First-principles data

CaF<sub>6</sub>MgRb<sub>2</sub> (#225) by HSE06@PBE => calculated band gap 8.92 eV
GeO2 (P43212), (001) surface, 5.5 Å film by HSE06@PBE => calculated band gap 3.74 eV; vs lab value: bulk GeO2 (rutile, P42/mnm): band gap = 4.6 eV
lonsdaleite (C), (10-10) surface plane, H-terminated 17.4 Å slab by PBE0@PBE => calculated band gap 3.22 eV; vs lab value: bulk C (diamond, Fd-3m): band gap = 5.3 eV (0 K)
Zr2Ir (I4/mcm), (101) surface, 4.3 Å film by r2SCAN => calculated band gap 0.00 eV; vs lab value: bulk Zr2Ir (I4/mcm): band gap = 0 eV (a metal, no gap)